Simulation summary

According to r2SCAN0, ErBiW2O9 (space group Pnma) has a formation energy of -2.46 eV per atom. At the G0W0@r2SCAN level, rock-salt RbCl (space group Fm-3m) (on the r2SCAN+rVV10 structure) shows a calculated least direct gap of 8.33 eV. Measurements on RbCl (Fm-3m) find a band gap of 8.2 eV (NaCl type). At the HSEsol level, 3C-CSi shows a volume of 10.2 Å³ per atom. Measurements on CSi (F-43m) find a volume of 10.35 Å³/atom (diffraction). According to PBE0, δ′-LiAl3 (space group Pm-3m) has a formation energy of -0.11 eV per atom. According to rev-vdW-DF2, cubic Fe3O4 has a lattice constant a of 8.330 Å. In experiments on Fe3O4 (Fd-3m), a = 8.394 Å (inverse spinel). According to optB88-vdW, perovskite F3KZn has a volume of 13.6 Å³ per atom. Experimentally, it has a volume of 13.29 Å³/atom (diffraction). At the SCAN level, Hg3AsS4Cl (space group P63mc) shows a lattice constant a of 7.472 Å and a lattice constant c of 9.236 Å. Measurements on it find a = 7.45, c = 9.022 Å (single crystal, 293 K, single-crystal X-ray diffraction). According to HSEsol, Ge3Lu5 (space group P63/mcm) has a formation energy of -0.90 eV per atom. Experimentally, Ge3Lu5 (P63/mcm) has a formation enthalpy of -745 kJ/mol (give or take 0.023, at 298 K). According to vdW-DF2, RDP (H2O4PRb) (space group I-42d) has a lattice constant a of 7.662 Å and a lattice constant c of 7.390 Å. In the lab, it shows a = 7.58, c = 7.28 Å (H2_2 (KH2PO4 type)). At the PBE+D3 level, scheelite O4SrW shows a formation energy of -2.71 eV per atom. Measurements on it find a formation enthalpy of -393 kcal/mol (298 K). According to PBE0, SrMgSnSe4 (space group Fdd2) has a calculated band gap of 3.54 eV. Measurements on SrMgSnSe4 (orthorhombic) find a band gap of 1.8 eV. According to PBEsol, orthorhombic LaO3Sc (space group Pnma) has a lattice constant a of 5.764 Å, a lattice constant b of 8.040 Å and a lattice constant c of 5.639 Å. In the lab, LaO3Sc (Pnma) shows a = 5.794, b = 8.095, c = 5.678 Å (295 K, on the paper's own axes). According to PBE, orthorhombic GaLaO3 has a formation energy of -2.65 eV per atom. At the r2SCAN0 level, ClTl (space group Pm-3m) shows a lattice constant a of 3.841 Å. In the lab, it shows a = 3.84 Å. According to rVV10, spinel CdCr2O4 (space group Fd-3m) has a formation energy of -1.91 eV per atom. At the r2SCAN+D3 level, rutile FeF2 (space group P42/mnm) (remark: D3 may have made this false) shows a lattice constant a of 4.637 Å and a lattice constant c of 3.322 Å. Experiment gives FeF2 (P42/mnm) a = 4.7, c = 3.31 Å (rutile).